Calculated properties

At the AM05 level, strontium gallium tantalate (I4/m, tetragonal) (-1% uniaxial strain along [001]) shows a calculated minimum vertical band gap of 4.132 eV. According to PBE, δ-titanium(II) hydride has an a-axis lattice constant of 4.423 Å, a calculated density of 3.830 g/cm^3 and an average distance from each atom to its closest neighbor of 1.915 Å. In the lab, it shows a = 4.44 Å (fcc, made by self-propagating combustion synthesis, X-ray diffraction) and a density of 3.75 g/cm³ (fcc). At the PBEsol level, Gd2CuO4 (I4/mmm) shows a V/N of 12.5 Å³ per atom. Experiment gives it a volume of 12.75 Å³/atom (diffraction). According to GFN1-xTB (tight binding), an atomically thin sheet of tungsten(IV) selenide has a directionally averaged hole effective mass (harmonic mean) of 0.810 m_0 and an average in-plane Young's modulus of the sheet of 106.7 N/m. At the PBEsol level, Cd2SSe (P3m1, trigonal) (+1.5% uniaxial strain along [0001]) shows a calculated bandgap energy of 0.61 eV. At the LDA level, NiO (Fm-3m) (remark: not the ground state) shows a net spin moment of 0.00 μ_B/atom. At the PET-OMAD-S (machine-learned potential) level, GaScN2 (P3m1, trigonal) (+2% biaxial strain in the (11-20) plane, other dimensions held) shows an E_strain of 10.65 meV/atom and an average in-plane normal stress (+ tensile, − compressive) of 6.446 GPa. According to PBE, cubic caesium lead fluoride (Pm-3m, cubic) (remark: doubtful) has a lowest optical phonon frequency at Γ (imaginary shown as negative) of -48.88 cm^-1. According to revPBE, FeGeSi (Fmmm) (remark: doubtful: it includes the strain energy of another functional's geometry) has a heat of formation of -0.09 eV atom⁻¹. At the r2SCAN level, Pb3Zn3STe5 (P3m1) shows a calculated density of 5.903 g/cm^3, an average distance from each atom to its closest neighbor of 2.748 Å, an a-axis lattice constant of 4.355 Å, a c of 25.49 Å and a ⟨d⟩ from the Pb site to its 4 NNs of 3.069 Å. According to PBEsol, Zr2HfS6 (P-3m1, trigonal) has a calculated density of 5.565 g/cm^3, an average distance from each atom to its closest neighbor of 2.531 Å, an a-axis lattice constant of 4.692 Å, a c of 8.661 Å and a ⟨d⟩ from the S site to its 4 NNs of 2.682 Å. According to PBE+U, potassium tetrafluorocobaltate(II) (Fmmm, orthorhombic) has a net spin moment of 0.00 μ_B/atom.